Computed values

In3GaSbBi3 in Pmm2, No. 25, under uniaxial strain of -1% in the [100] direction by PBEsol → E(ε) − E(0) 0.371 meV atom⁻¹, applied uniaxial stress (σ > 0 for tension) -0.375 GPa
anatase (TiO2) by PBEsol → computed band gap Eg 2.08 eV; vs experimental value: band gap = 3.18 eV (anatase)
CaMnF4 in I4/mcm, -2.4% biaxial strain in the (001) plane by PBEsol+U → largest on-site spin moment 4.728 Bohr magnetons
NbRu in P4/mmm, No. 123 by PBE → cell volume per atom 15.9 Å3/atom; vs experimental value: volume = 15.88 Å³/atom (diffraction)
Se3Cl2 in P21/c, +2.4% uniaxial strain along [100], other dimensions held by r²SCAN+D3(BJ) → computed minimum vertical band gap 1.843 eV
Hg2ZnTe3 in Imm2, No. 44, under uniaxial strain of -1.5% in the [100] direction by PBE → cell volume per atom 34.0 Å3/atom
Pb2TiTaO6 in P4/mmm, No. 123 by MACE-MPA-0 (machine-learned potential) (remark: without LO-TO splitting) → maximum zone-center phonon frequency (no LO-TO splitting) 541 1/cm
In2GaAl3N6 in P3m1 by HSE06@PBE → computed band gap Eg 2.09 eV